Calculated properties

BaSr2CaTe4 [P2/m] was studied in rev-vdW-DF2, where its V/N equals 37.4 Å³ per atom.
Within PBEsol, Pt4Si3Ge [Pm] (-2% uniaxial strain along [001]) is found to have a V/N of 15.1 Å³ per atom.
Within LDA, AlGaIn₂As₄ [I-42m] is found to have a V/N of 25.1 Å³ per atom.
Within optB88-vdW, CsGaSe2 [C2/c] is found to have a V/N of 33.9 Å³ per atom.
Pb3HgS2Te2 [P3m1] was studied in PET-OMat-S (machine-learned potential), where its V/N equals 38.8 Å³ per atom.
elpasolite caesium silver indium chloride was studied in HSE06, where its V/N equals 29.8 Å³ per atom. In the lab, it shows a volume of 28.68 Å³/atom (213 K, diffraction).
AgAuSc₂ [P4/mmm] was studied in OFR2, where its V/N equals 19.2 Å³ per atom.
rock-salt titanium(IV) carbide was studied in SCAN, where its V/N equals 10.1 Å³ per atom. As measured, TiC (Fm-3m) has a volume of 10.13 Å³/atom (diffraction).
CaAlGa3O7 [P1] (-1% uniaxial strain along [010]) was studied in r2SCAN, where its V/N equals 13.2 Å³ per atom.
Within MACE-MPA-0 (machine-learned potential), Al₂Cu₃Ag₂ [C2/m] is found to have a V/N of 14.4 Å³ per atom.
Within r²SCAN+rVV10, CoTiGe [P-62m] (-2.4% strain applied along the [11-20] axis) is found to have a V/N of 13.3 Å³ per atom.
Within HSE06, W₂SrO₆ [C2/m] (biaxially strained by -0.5% in the (001) plane) is found to have a V/N of 13.9 Å³ per atom.
Within MACE-MPA-0 (machine-learned potential), PtCaSi₂ [P6₃/mmc] is found to have a V/N of 18.6 Å³ per atom.
Within rigid-ion Morse (force field), rock-salt baria [Fm-3m] (biaxially strained by -0.5% in the (001) plane) is found to have a V/N of 20.6 Å³ per atom.
AlGaCuTi [Pmmm] was studied in PET-MAD-S 1.6 (machine-learned potential), where its V/N equals 14.2 Å³ per atom.
Within EAM (force field), Ti3MoNi2 [P4/mmm] (remark: doubtful: it relaxed to a cell whose proportions differ from the given one's by over 8%) is found to have a V/N of 15.1 Å³ per atom.
B₆O (hexaboron monoxide) [R-3m] (pressurized to 4 GPa) was studied in PET-MAD-S 1.6 (machine-learned potential), where its V/N equals 7.1 Å³ per atom. Experiment gives B6O (R-3m) at ambient pressure a volume of 7.37 Å³/atom (diffraction).
Within PET-OMat-S (machine-learned potential), BeSrSbH [P3m1] is found to have a V/N of 19.3 Å³ per atom.
PtSrTeO₆ [P312] was studied in PBEsol, where its V/N equals 14.1 Å³ per atom.
Within PET-OMat-S+D3(BJ) (machine-learned potential), Al₂MgSe₄ [R-3m] is found to have a V/N of 23.8 Å³ per atom.
Sn₃Ga₃Au₂CuZr₃ [P-1] (biaxially strained by -2% in the (010) plane) was studied in PBEsol, where its V/N equals 18.1 Å³ per atom.
ordered Sn₀.₁₂₅Si₀.₈₇₅ [I-42m] (biaxially strained by -3% in the (001) plane) was studied in GFN1-xTB (tight binding), where its V/N equals 22.2 Å³ per atom.
Within HSE06+D3, AsOF [P-1] (pressurized to 8 GPa) is found to have a V/N of 12.3 Å³ per atom.
Within r2SCAN, VP₄ (vanadium tetraphosphide) [C2/c] is found to have a V/N of 15.7 Å³ per atom.